Q: What does SevenNet-0 (machine-learned potential) give for CaMg2P2O8 [#148] (remark: without LO-TO splitting)?
A: The highest optical phonon frequency at Γ is 1135 cm⁻¹.

Task: estimate the DFT (r2SCAN) result for zinc-blende beryllium monosulfide ((001) biaxial strain, ε = +1.5%) (remark: without LO-TO splitting).
Answer: highest optical phonon frequency at Γ 544 cm⁻¹

Q: What does hybrid DFT (HSE06) give for BaPt3Ag2 [#191] (remark: without LO-TO splitting)?
A: The highest optical phonon frequency at Γ is 203 cm⁻¹.

Task: estimate the PBEsol+D3 result for CaClI [#12] (-3% [001] uniaxial strain) (remark: without LO-TO splitting).
Answer: highest optical phonon frequency at Γ 253 cm⁻¹

When unstrained CuInS2 (I-42d) is measured, the highest zone-centre phonon is 328 cm⁻¹ (infrared spectroscopy).
Q: What does PET-MAD-S 1.6 (machine-learned potential) give for chalcopyrite copper indium disulfide [#122] (-3% (100) biaxial strain, out-of-plane dimension fixed) (remark: without LO-TO splitting)?
A: The highest optical phonon frequency at Γ is 347 cm⁻¹.

In the lab, unstrained GaTe (monoclinic, C2/m) shows a highest zone-centre phonon of 283.8 cm⁻¹ (angle-resolved polarized Raman).
Q: What does DFT (r2SCAN) give for rock-salt gallium monotelluride [#225] (+2.25% (001) biaxial strain, out-of-plane dimension fixed) (remark: without LO-TO splitting)?
A: The highest optical phonon frequency at Γ is 87 cm⁻¹.

Task: estimate the MACE-MPA-0 (machine-learned potential) result for Cd6S5Se [P-3m1] (remark: without LO-TO splitting).
Answer: highest optical phonon frequency at Γ 250 cm⁻¹

Task: estimate the DFT (PBEsol) result for Ga4P3As [#25] (remark: without LO-TO splitting).
Answer: highest optical phonon frequency at Γ 373 cm⁻¹

Task: estimate the MACE-MPA-0 (machine-learned potential) result for In3AlP3As [#38] (remark: without LO-TO splitting).
Answer: highest optical phonon frequency at Γ 386 cm⁻¹

Measurements on TiO2 (C2/m) find a highest zone-centre phonon of 857 cm⁻¹ (nanostructure, Raman spectroscopy).
Q: What does DFT (r2SCAN) give for titanium(IV) oxide-B (-0.5% [010] uniaxial strain) (remark: without LO-TO splitting)?
A: The highest optical phonon frequency at Γ is 852 cm⁻¹.

Task: estimate the hybrid DFT (HSE06) result for CaAl2Ge2 [#164] (fixed YAl2Ge2 cell) (remark: without LO-TO splitting).
Answer: highest optical phonon frequency at Γ 317 cm⁻¹

Q: What does PET-OMat-S (machine-learned potential) give for HfRuFeAl [F-43m] (remark: without LO-TO splitting)?
A: The highest optical phonon frequency at Γ is 291 cm⁻¹.